DFT results

Crystal, Space group, Method, Remark, Result, measured
ordered AlP0.6As0.4, "R3m, rhombohedral", PET-MAD-S 1.6 (machine-learned potential), -, volume 21.5 Å³ per atom, -
W2Ru2CN, Pm, vdW-DF-cx, -, density of states N(E) averaged over approximately EF ± 0.2 eV 0.507 states/eV per atom, -
InNbF6, "Fm-3m, cubic", HSE06, -, volume 26.1 Å³ per atom, -
ordered Cd0.5Zn0.5Sn0.5Ge0.5S2, "Pm, monoclinic", r²SCAN, -, first-shell ⟨d⟩ at the S site 2.525 Å, -
Y2ZrN3, "I4/mmm, tetragonal", PET-OMAD-S (machine-learned potential), -, elastic stiffness coefficient c44 132.6 GPa; Voigt-Reuss-Hill Poisson ratio ν_VRH 0.214; longitudinal sound speed in the polycrystalline material 7.733 km s⁻¹; S-wave velocity of the polycrystalline material 4.666 km s⁻¹; elastic-constant Debye temperature TD 648.0 K, -
HgCPN, P21/m, HSE06, -, harmonic average of the effective mass of holes over crystal directions 0.801 mₑ, -
VTa2, "I4/mmm, tetragonal", r²SCAN+SOC, -, density of states N(E) averaged over approximately EF ± 0.2 eV 1.467 states/eV per atom; average vF 3.909 10⁵ m/s, -
AgGaSnO4, I-4, DD-RSH-CAM+SOC, -, calculated minimum vertical band gap 4.108 eV, -
KTlH2F4, "I422, tetragonal", vdW-DF2, -, harmonic average of the effective mass of holes over crystal directions 1.043 mₑ, -
ordered Ge0.75Sn0.25, "P3m1, trigonal", optB88-vdW, -, volume 27.2 Å³ per atom, -
Pb3Sn2S3Se2, "R3m, rhombohedral", revPBE0+SOC, -, calculated energy gap 1.31 eV, -
B-V2O5, -, r²SCAN, without LO-TO splitting, highest phonon wavenumber at q = 0 (without LO–TO splitting) 966 cm-1, V2O5 (Pmmn): highest zone-centre phonon 992 cm⁻¹ (Raman spectroscopy)